Calculated properties

Within r2SCAN+rVV10, PdC6N4H8Cl2 in P-1, No. 2 is found to have a calculated smallest direct gap of 2.31 eV.

In the lab, SiP2 (Pbam) shows an optical gap of 1.89 eV (300 K, optical absorption). orthorhombic SiP2 in Pbam, No. 55 was studied in DFT-HSE06, where its calculated smallest direct gap equals 1.87 eV and its calculated E_gap with SO coupling equals 1.87 eV.

Within DFT-HSE06, InV3O9 in C2/c is found to have a calculated smallest direct gap of 4.25 eV and a calculated E_gap with SO coupling of 4.20 eV.

Within DFT-r2SCAN, K2PbF6 in P-3m1 is found to have a calculated smallest direct gap of 4.26 eV and a calculated E_gap with SO coupling of 4.25 eV.

Within DFT-HSE06, Ac2CdOsO8 in P-1 is found to have a calculated smallest direct gap of 1.85 eV, a calculated E_gap with SO coupling of 1.77 eV and a calculated minimum direct band gap with spin-orbit coupling of 1.77 eV.

K3Sc2USe6 in C2/m was studied in DFT-HSE06, where its calculated smallest direct gap equals 1.14 eV.

Within r2SCAN+U, NaTlPuF6 in P-31c, No. 163 is found to have a calculated smallest direct gap of 2.19 eV and a calculated E_gap with SO coupling of 2.02 eV.

Rb2PbUSe4 in P2/m, No. 10 was studied in DFT-HSE06, where its calculated smallest direct gap equals 2.18 eV.

Na2Se·5H2O in Cmcm, No. 63 was studied in DFT-HSE06, where its calculated smallest direct gap equals 4.34 eV and its calculated E_gap with SO coupling equals 4.27 eV.

Within DFT-HSE06, CoGa2Br6Cl2 in C2/m is found to have a calculated smallest direct gap of 3.75 eV.

Rb2NaPBr6 in Fm-3m, No. 225 was studied in r2SCAN+rVV10, where its calculated smallest direct gap equals 2.57 eV.

KHC5O4S2 in P21/c, No. 14 was studied in r2SCAN+rVV10, where its calculated smallest direct gap equals 0.99 eV.